Computed values

When double perovskite BYNO (+5.4% shear deformation between [110] and [001]) is calculated with HSE06@PBE, the theoretical direct gap Eg,dir is 4.704 eV. In experiments on unstrained Ba2YNbO6 (Fm-3m), the band gap is 3.8 eV (powder, diffuse reflectance).

We ran HSE06@PBE on Bi2O2Se (bismuth oxyselenide) (space group I4/mmm, #139) and found that its theoretical direct gap Eg,dir is 2.236 eV.

When CdI2-type platinum dioxide (ε_biax = +1.2% in the (0001) plane) is calculated with r2SCAN, the theoretical direct gap Eg,dir is 2.247 eV.

We ran r2SCAN+D3(BJ) on SnZnO2 (space group Pm, #6) and found that its theoretical direct gap Eg,dir is 0.751 eV.

When Y2Ge2Te5 (space group P-3m1) is calculated with HSE06, the theoretical direct gap Eg,dir is 1.293 eV.

We ran HSE06@PBE on BaSnBr4 (space group P4/nmm) and found that its theoretical direct gap Eg,dir is 3.619 eV.

We ran PBE on Mg2TiSiO6 (space group R3, #146) and found that its theoretical direct gap Eg,dir is 3.416 eV.

We ran HSE06 on Cd2WMoO8 (space group P2, #3) and found that its theoretical direct gap Eg,dir is 3.957 eV.

When Pb5Se3Te2 (space group C2/m) (-1.6% biaxial strain in the (0001) plane) is calculated with r2SCAN0, the theoretical direct gap Eg,dir is 1.620 eV.

When Cd2ZnTe3 (space group I-4m2, #119) (-3% uniaxial deformation along [001]) is calculated with r2SCAN, the theoretical direct gap Eg,dir is 1.325 eV.

When CsNaClI (space group R3m, #160) is calculated with LDA, the theoretical direct gap Eg,dir is 3.294 eV.

We ran HSE06@PBE on ZrO2 (zirconia) (space group P42/nmc, #137) (under biaxial strain of +2% in the (110) plane, other dimensions fixed) and found that its theoretical direct gap Eg,dir is 6.078 eV. In experiments on ZrO2 (tetragonal, P42/nmc), the smallest direct gap is 5.87 eV (film, nanostructure, 5 nm layers in Al2O3 nanolaminate, Al2O3 absorption subtracted, optical transmission and reflection).